| compound | space group | system | measured | functional | remark | result |
|---|---|---|---|---|---|---|
| Ba3SnTi2O9 | P4/mmm, no. 123 | at 4 GPa | - | DFT-HSE06 | - | computed direct band gap 3.412 eV |
| CuCo5S8 | F-43m, no. 216 | - | - | DFT-PBEsol | - | mean atomic volume 14.1 Å³ per atom |
| Cd5SSe4 | R-3m | - | - | PET-OMat-S (machine-learned potential) | - | lowest zone-center optical phonon frequency (negative if imaginary) -35.67 cm-1 |
| PdCo2B | Pnma, no. 62 | - | - | DFT-PBEsol | - | near-Fermi-level density of states (DOS, window half-width ≈ 0.4 eV) 0.981 states/eV per atom; near-EF spin polarization -57.24 %; maximum atom-resolved spin moment 1.198 Bohr magnetons |
| AgCu2Sn | P-6m2, no. 187 | +0.8% biaxial strain in the (0001) plane | - | DFT-PBEsol | - | mean atomic volume 17.6 Å³ per atom |
| ordered CdTe0.25Se0.75 | P-43m, no. 215 | on the lattice of Hg4TeSe3 | - | PET-OMAD-S (machine-learned potential) | - | lowest zone-center optical phonon frequency (negative if imaginary) 41.31 cm-1 |
| Pb2RuNbO6 | I4/m, no. 87 | - | - | DFT-PBEsol | - | near-Fermi-level density of states (DOS, window half-width ≈ 0.4 eV) 0.309 states/eV per atom; near-EF spin polarization -55.33 %; maximum atom-resolved spin moment 0.732 Bohr magnetons |
| Au2CuInSn4 | Pmn21 | - | - | DFT-PBEsol | - | longest Sn–neighbour distance in the first coordination sphere 3.513 Å |
| ordered Zn0.25Cd0.75O | P-43m, no. 215 | +0.75% uniaxial strain along [001] | unstrained Zn0.25Cd0.75O (alloy, Fm-3m): optical gap 2.8 eV | r2SCAN+D4 | - | computed direct band gap 0.175 eV |
| ZnCl2 | - | sheet | - | DFT-PBE | - | hole eff. mass (directional harmonic avg.) 1.126 m₀; mean 2D Young's modulus 30.42 N/m |
| CsNbSe3 | Pm-3m, no. 221 | - | - | SevenNet-0 (machine-learned potential) | - | lowest zone-center optical phonon frequency (negative if imaginary) -143.8 cm-1 |
| ordered ZrI1.5Br1.5 | Pm, no. 6 | - | - | PBE+D3(BJ) | - | ΔHf -1.44 eV atom⁻¹ |
| Sc2Ge2S5 | P-3m1 | - | - | GLLB-SC | - | computed direct band gap 1.555 eV |
| Co2Ag | P4/mmm, no. 123 | - | - | DFT-PBEsol | - | ΔHf 1.21 eV atom⁻¹ |
| SiO2 | C2, no. 5 | - | SiO2 (amorphous): electron mass 0.5 m_e (film, tunnelling effective mass, thermally grown thin oxide, Fowler-Nordheim tunnelling) | GLLB-SC | - | CBM effective mass 0.64 m₀ |
| ordered Ta0.6Nb0.4C | Cm, no. 8 | on the lattice of Ta3Nb2N5 | - | DFT-PBEsol | - | computed bandgap energy 0.00 eV |
| MgSnGe2N4 | Cm, no. 8 | at 5 GPa | - | DFT-PBEsol | - | CBM effective mass 0.56 m₀ |
| Pb2ZrTiO6 | Pmm2, no. 25 | +1.5% biaxial strain in the (010) plane | - | SevenNet-0 (machine-learned potential) | - | mean atomic volume 14.8 Å³ per atom |
| Mo3ReS8 | Pmm2, no. 25 | +0.5% uniaxial strain along [010] | - | PBE+D3(BJ) | - | mean atomic volume 17.2 Å³ per atom |
| rock-salt SnSe | - | - | volume 27.27 Å³/atom (diffraction) | DFT-PBEsol | - | mean atomic volume 26.3 Å³ per atom |
| LiNi2P | P-3c1, no. 165 | - | - | DFT-PBE | - | magnetic moment 0.00 μB/atom |
| ordered CaBr1.5Cl0.5 | Pm, no. 6 | - | - | revTPSS | - | computed direct band gap 4.873 eV |
| ThB12 | Fm-3m, no. 225 | at 5 GPa | - | vdW-DF-cx | - | near-Fermi-level density of states (DOS, window half-width ≈ 0.4 eV) 0.128 states/eV per atom |
| rock-salt TiN | Fm-3m, no. 225 | -0.5% uniaxial strain along [110] | unstrained TiN (Fm-3m): volume 9.49 Å³/atom (diffraction) | DFT-PBEsol | - | mean atomic volume 9.3 Å³ per atom |
| Cu4SiCO6 | C2 | at 8 GPa | - | DFT-PBE | - | a 5.689 Å; b-axis lattice constant 10.37 Å; length of lattice vector c 5.471 Å; D_calc 4.248 g/cm³; avg. NN distance rNN 1.597 Å; shortest C nearest-neighbour distance 1.275 Å |
| Ba2Ge | Pnma | +2% uniaxial strain along [100] | unstrained Ba2Ge (Pnma): volume 38.42 Å³/atom (diffraction) | DFT-PBE | - | mean atomic volume 40.2 Å³ per atom |
| TaNb2W4Al | P4/mmm | +1.2% biaxial strain in the (110) plane | - | DFT-r2SCAN | - | near-Fermi-level density of states (DOS, window half-width ≈ 0.2 eV) 0.817 states/eV per atom; strain energy Es 4.707 meV per atom; average in-plane stress (σxx + σyy)/2 (tensile > 0) 3.711 GPa |
| CuAlCl2Br2 | Cm, no. 8 | +2% uniaxial strain along [010], other dimensions held | - | DFT (LDA) | - | strain energy Es 2.364 meV per atom; tension-positive uniaxial stress 1.689 GPa |
| BaPbHfZrO6 | Pmmm, no. 47 | +1% uniaxial strain along [010] | - | DFT-PBEsol | doubtful | hole eff. mass (directional harmonic avg.) 1.682 m₀ |
| TaSi4C5 | P3m1, no. 156 | - | - | GFN1-xTB (tight binding) | without LO-TO splitting | highest phonon wavenumber at q = 0 (without LO–TO splitting) 810 cm-1 |
| Sr2HfZrO6 | Pmm2, no. 25 | - | - | DFT-PBE | doubtful: it includes the strain energy of another functional's geometry | ΔHf -3.33 eV atom⁻¹ |
| CdCu3O4 | - | 2D form | - | DFT-PBEsol | - | near-Fermi-level density of states (DOS, window half-width ≈ 0.2 eV) 0.285 states/eV per atom |